Simulation summary

Formula; Space group; System; Functional; Remark; Result; expt.
CdZnSn2O6; R3; Sb substituting for Sn (site 1 of 2), 1 in 8; RPBE+U; -; "computed widest gap near the Fermi level 1.288 eV; computed gap between filled and empty levels 0.000 eV"; -
nickel monoaluminide; P213; -; EAM (force field); -; volume 12 Å³ per atom; NiAl (Pm-3m): volume = 11.96 Å³/atom (diffraction)
indium aluminum gallium selenide (In3Al2GaSe6); -; two-dimensional (2D) nanosheet; revTPSS; doubtful; ionization potential 6.0 eV; -
Ag3AsS4; P-43m; Bi substituting for As, 1 in 4; PBE; doubtful; density of states within about 0.4 eV of the Fermi level 0.322 states/eV per atom; -
In2SeS; R3m; Sb substituting for S (site 1 of 2), 1 in 8; LDA; -; substitution energy 2.1 eV; -
β-lead(II) oxide; -; -; PBE+D3(BJ); -; energy of formation -1.1 eV per atom; formation enthalpy = -52.07 kcal/mol (yellow, I)
aluminum chloride; C2/m; two-dimensional (2D) nanosheet, number of layers: 2; r²SCAN+rVV10; -; ionization potential 8.2 eV; -
monoclinic cesium hydrogen sulfate; -; -; mBJ; -; computed band gap 8.8 eV; -
rock-salt indium nitride; Fm-3m; (001) face, 11.8 Å thick film; RPBE; -; surface energy 0.7 J/m²; -
ordered Ga0.75Al0.25N; P3m1; (11-20) face, 4.8 Å thick film; PBE; -; surface energy 1.9 J/m²; -
Sc2OSSe; P63mc; (11-20) face, 7.1 Å thick film; PBEsol; -; ionization potential 5.1 eV; -
ordered Ga0.5Al0.5As0.5Sb0.5; P3m1; -; PBE; -; volume 27 Å³ per atom; -